DFT results

DFT (r2SCAN) predicts that intermetallic Na₂Mg₅Cu₄ in #139 has a formation enthalpy of -0.01 eV atom⁻¹.
r2SCAN+rVV10 gives Mg₂RuH₄ (magnesium ruthenium hydride) in #63 a formation enthalpy of -0.39 eV atom⁻¹.
r2SCAN, from the optical spectrum gives CaPd₂Ge₂ (calcium palladium germanide) in #129 a ħω_p (Drude) of 5.33 eV.
r2SCAN+rVV10 gives RbTaPdAs₂ (rubidium tantalum palladium arsenide) in #156 a formation enthalpy of -0.46 eV atom⁻¹.
Boltzmann equation in PET-MAD, on a structure that the potential relaxed and DFT didn't gives Li₂BeBrCl₃ in #148 (temperature: 300) a fractional four-phonon scattering rate Γ_4/Γ_tot of heat-carrying phonons at 300 K from the Boltzmann transport equation (BTE) using an ML interatomic potential of 22 % and a phonon mean-free-path at a normalised accumulated thermal conductivity of 0.5 at 300 K (Peierls–Boltzmann equation, ML interatomic potential) of 3.4 nm.
DD-r2SCANH with spin-orbit coupling gives CaFe2O4-type strontium yttrium oxide a calculated band-gap energy of 6.50 eV. In experiments on it, the band gap is 6.1 eV (vacuum-ultraviolet reflectance).
DFT (r2SCAN) gives LiMnSb (lithium manganese antimonide) in #164 a calculated band-gap energy of 0.43 eV.
hybrid DFT (HSE06) predicts that cubic Na3SbSe4 in I-43m has a calculated E_g (direct) of 1.93 eV.
hybrid DFT (HSE06) gives Bi2SCl in R-3m a calculated band-gap energy of 0.00 eV.
r2SCAN+rVV10 predicts that Bi₂Te₅O₁₃ in #2 has a calculated E_g (direct) of 3.17 eV.
hybrid DFT (HSE06) predicts that GeSiAs₂ in #194 has a calculated E_g (direct) of 1.59 eV.
hybrid DFT (HSE06) predicts that alpha-KNO3 in Pnma has a calculated E_g (direct) of 5.00 eV.